First-principles data

compound & symmetry & system & functional & remark & result & lab value \\
\hline
In2GaAlS6 & P-6m2 & - & PBEsol+D3(BJ)-ATM & - & calculated band gap 0.47 eV & - \\
MnTe & I-4m2 & - & GGA-PBEsol & - & volume 29.3 Å³/atom & MnTe (P63/mmc): volume 24.89 Å³/atom (diffraction) \\
TaTiS2Se2 & C2/m & - & LDA & - & volume 19.3 Å³/atom & - \\
ScGaAl2N4 & Pm & (001)-plane biaxial strain: +1.6% & GGA-PBE & - & hole mass (harmonic mean over directions) 3.228 m_e; energy relative to the unstrained cell 5.427 meV/atom; mean in-plane stress, positive in tension 4.631 GPa & - \\
NaNdS2 & R-3m & (0001)-plane biaxial strain: +0.5% & r²SCAN0+D4 & - & net moment 0.75 μB/atom & - \\
LiZn & P4/mmm & - & LDA & - & volume 13.1 Å³/atom & LiZn (Fd-3m): volume 15.14 Å³/atom (diffraction) \\
4H-SiC & P6_3mc & initial structure: P63mc, variant 1 & GGA-PBEsol & without LO-TO splitting & top optical phonon 908 cm-1 & SiC (3-layer polytype, F-43m): highest zone-centre phonon 795 cm⁻¹ (Raman) \\
LaCoO2Se & Pmm2 & - & GGA-PBE & - & volume 16.2 Å³/atom & - \\
Ti5Sn3 & P6_3/mcm & (0001)-plane biaxial strain: +2.4% & LDA & - & density of states within about 0.4 eV of the Fermi level 1.015 states/eV per atom & - \\
CsCl-type RuAl & - & - & LDA & - & density of states within about 0.2 eV of the Fermi level 0.808 states/eV per atom; mean Fermi velocity 5.497 10⁵ m/s & - \\
Rb2TeO3 & C2/m & (010)-plane biaxial strain: -1% & GGA-PBEsol & - & longest distance from O to its first shell of neighbours 1.873 Å; strain normal to the (010) plane 0.709 % & - \\
CaSb2 & P2_1/m & - & GGA-PBEsol & doubtful & density of states within about 0.2 eV of the Fermi level 0.336 states/eV per atom & - \\